{"formula": "RbCdInBr6", "sg": "P312", "xc": "r2SCAN+D3(BJ)-ATM", "mean atomic volume [Å³ per atom]": 35.9}
{"formula": "TaBa₂O₄", "sg": "I4/mmm", "case": "under 4 GPa pressure", "xc": "SevenNet-0 (machine-learned potential)", "frequency of the lowest Γ-point optical mode (negative values denote imaginary frequencies) [cm⁻¹]": 83.69}
{"formula": "BaSiN₂", "sg": "I4̄2d", "xc": "WC", "mean atomic volume [Å³ per atom]": 14.4, "experiment": "BaSiN2 (Cmce): volume 15.09 Å³/atom (150 K, diffraction)"}
{"formula": "silver monofluoride (AgF)", "sg": "P6₃/mmc", "xc": "HSE06", "remark": "doubtful: it relaxed to a cell whose proportions differ from the given one's by over 8%", "mean atomic volume [Å³ per atom]": 15.2, "experiment": "AgF (Fm-3m): volume 14.89 Å³/atom (diffraction)"}
{"formula": "Ga₂GeSe", "sg": "I4̄2d", "xc": "PBEsol", "mean atomic volume [Å³ per atom]": 23.6}
{"formula": "ZrGeO4", "sg": "I41/amd", "xc": "r²SCAN", "mean clamped-ion dielectric constant": 4.165, "long-wavelength refractive index n_∞ averaged over polarisation directions": 2.041, "optical anisotropy Δn (n_e − n_o)": 0.091}
{"formula": "Hg₄ZnMgSe₄Te₂", "sg": "Cm", "xc": "SevenNet-l3i5 (machine-learned potential)", "speed of sound (shear waves, polycrystal) [km/s]": 1.374, "Debye temperature from elastic constants [K]": 146.6}
{"formula": "Ag2Al5", "sg": "C2/m", "xc": "r²SCAN", "density of states within about 0.2 eV of the Fermi energy [states/eV per atom]": 0.307}
{"formula": "HgNaPS₄", "sg": "I4̄", "xc": "DD-RSH-CAM", "calculated VBM–CBM gap [eV]": 4.06}
{"formula": "CdNiCo₂N", "sg": "P4/mmm", "xc": "PBEsol", "remark": "without LO-TO splitting", "highest-frequency Γ mode without LO–TO splitting [cm⁻¹]": 551}
{"formula": "GaPd₇", "sg": "Fm3̄m", "xc": "r²SCAN", "resistivity ρ at 300 K [μΩ·cm]": 22.6}
{"formula": "Hf2Ge", "sg": "I4/mcm", "case": "+4.5% shear strain between [001] and [110]", "xc": "PBEsol", "remark": "without LO-TO splitting", "highest-frequency Γ mode without LO–TO splitting [cm⁻¹]": 261}
{"formula": "delafossite copper indium oxide", "sg": "R3̄m", "case": "+0.5% strain applied along the [0001] axis", "xc": "r2SCAN-L", "mean atomic volume [Å³ per atom]": 13.9, "experiment": "unstrained CuInO2 (R-3m): volume 13.60 Å³/atom (diffraction)"}
{"formula": "Au₂PtHf", "sg": "P4/mmm", "xc": "vdW-DF2", "remark": "doubtful: it relaxed to a cell whose proportions differ from the given one's by over 8%", "density of states within about 0.2 eV of the Fermi energy [states/eV per atom]": 0.958, "Fermi-surface average of v_F [10⁵ m/s]": 3.398, "stiffness matrix element C11 [GPa]": 151.6, "stiffness matrix element C12 [GPa]": 158.2, "stiffness matrix element C13 [GPa]": 100.6, "stiffness matrix element C33 [GPa]": 120.2}
{"formula": "AuNaGeSe₂", "sg": "P2/c", "xc": "revTPSS", "calculated min. direct gap [eV]": 1.642}
{"formula": "Ga₃Y₆Mg₂Si", "sg": "I4mm", "xc": "r²SCAN", "mean atomic volume [Å³ per atom]": 24.0}